DFT results

DFT (PBEsol) predicts that ScBi2TiO6 (scandium bismuth titanium oxide) (R3) has a cell volume per atom of 12.7 A^3/atom.
mBJ gives La2ScAlO6 (lanthanum scandium aluminum oxide) (C2/m) (remark: doubtful) an electron effective mass m* of 1.40 m_0.
r2SCAN meta-GGA predicts that GaInNAs (Cm) has an electronic density of states near the Fermi level (within about 0.4 eV) of 0.112 states/eV per atom.
PET-OMat-S (machine-learned potential) predicts that Co2NiSn6 intermetallic (P-3m1) has a softest optical mode frequency at q = 0 (negative if unstable) of 58.31 1/cm.
revTPSS gives Pd (Fm-3m) (at 4.5 GPa) an electronic density of states near the Fermi level (within about 0.2 eV) of 2.037 states/eV per atom and a mean Fermi speed of 3.072 10⁵ m/s.
AM05 gives LaInSb (lanthanum indium antimonide) (I41md) (at the lattice parameters of LaInBi) a calculated band-gap energy of 0.00 eV.
WC gives Zr2Au2In (P4/mbm) a calculated band-gap energy of 0.00 eV.
DFT (PBEsol) predicts that CaMnAsBi (I4/mmm) (+4.5% biaxial strain in the (001) plane) has a net magnetic moment μ of 0.00 μB per atom.
HSE06 hybrid DFT gives InVC2 (P63mc) a calculated min. direct gap of 1.970 eV.
Experimentally, MgZn2O3 (alloy, P63mc) has a band gap of 3.99 eV (film, optical transmission). HSE06@PBE predicts that MgZn2O3 (magnesium zinc oxide) (F222) has a calculated band-gap energy of 3.11 eV.
SevenNet-0+D3(BJ) (machine-learned potential) gives CaInAs (calcium indium arsenide) (P3m1) a formation energy from the elements of -0.68 eV/atom.
LDA (VWN) predicts that AgCrTe2 (silver chromium telluride) (R3m) ((0001)-plane biaxial strain: +3%, cell clamped out of plane) has a maximum spin magnetic moment on a single atom of 3.153 Bohr magnetons.
PET-MAD-S 1.6 (machine-learned potential) predicts that LiPt4Au2Cd intermetallic (Pmmm) ((001)-plane biaxial strain: +2.4%, cell clamped out of plane) has an E_strained − E_unstrained of 17.98 meV/atom and a direction-averaged in-plane stress σ_ip (positive for tension) of 7.100 GPa.
DFT (PBEsol) predicts that B2 AlIr (Pm-3m) (remark: without LO-TO splitting) has a highest optical phonon frequency at Γ of 294 1/cm.
r2SCAN+D3(BJ) predicts that NbWMo2S8 (Pmm2) (-3% biaxial strain in the (010) plane, other dimensions held) has a mean nearest-neighbour (NN) spacing of 2.390 angstrom, a shortest S nearest-neighbour distance of 2.384 angstrom and a longest S bond length in the first coordination shell of 2.429 angstrom.
r2SCAN meta-GGA gives a sheet of InSb3Se6 (remark: doubtful) an ionization potential of 5.35 eV.
PBE+D3(BJ) gives Cs2SiTe4 (P-1) a cell volume per atom of 42.7 A^3/atom.
DFT-LDA gives CdZnO2 (cadmium zinc oxide) (P3m1) (remark: without LO-TO splitting) a highest optical phonon frequency at Γ of 581 1/cm.
r2SCAN meta-GGA gives cubic BaZrO3 (Pm-3m) (at 4 GPa) a bulk modulus B_0 of 181 GPa.
DFT (PBE) gives Al5PAs4 (R3m) (+2% biaxial strain in the (0001) plane) an a-axis lattice constant of 4.101 angstrom, a c of 48.77 angstrom, a density of 3.264 g cm⁻³, a mean nearest-neighbour (NN) spacing of 2.463 angstrom, a shortest P nearest-neighbour distance of 2.389 angstrom and a longest P bond length in the first coordination shell of 2.471 angstrom.
DFT (PBE) predicts that a sheet of manganese(II) iodide has an ionization potential of 5.28 eV.
DFT-LDA predicts that rubidium hydroxide (Cmcm) (shear strain of +4.5% between the [010] and [001] directions) has a harmonic mean of the directional hole effective masses of 1.570 m_0, an E_strained − E_unstrained of 0.176 meV/atom and a shear component of the stress tensor of 0.157 GPa.
GW (G0W0 from PBE) gives NaNbSe2 (sodium niobium selenide) (P63/mmc) a calculated min. direct gap of 1.601 eV.
DFT (PBE) gives Fe2Ag4GaSi (iron silver gallium silicide) (R-3m) a density of 8.370 g cm⁻³, a mean nearest-neighbour (NN) spacing of 2.724 angstrom, an a-axis lattice constant of 4.484 angstrom, a c of 21.91 angstrom and a mean Fe-site bond distance (CN = 8) of 2.744 angstrom.